Simulation summary

Ba2MnMoO6 [Fm-3m, no. 225], at 4.5 GPa; DFT (PBE); volume 13.1 Å³ per atom; vs experiment: Ba2MnMoO6 (Fm-3m) at ambient pressure: volume 13.62 Å³/atom (diffraction)
infinite-layer CaCoO2 [P4/mmm, no. 123], +0.8% uniaxial strain along [100]; SevenNet-l3i5 (machine-learned potential); volume 12.2 Å³ per atom
marcasite-type iron diselenide; DFT (PBEsol) (remark: doubtful); volume 15.9 Å³ per atom; vs experiment: volume 16.48 Å³/atom (50 K, diffraction)
InGa2N3 [P63mc], +1% uniaxial strain along [11-20]; PET-OMat-S (machine-learned potential); volume 13.2 Å³ per atom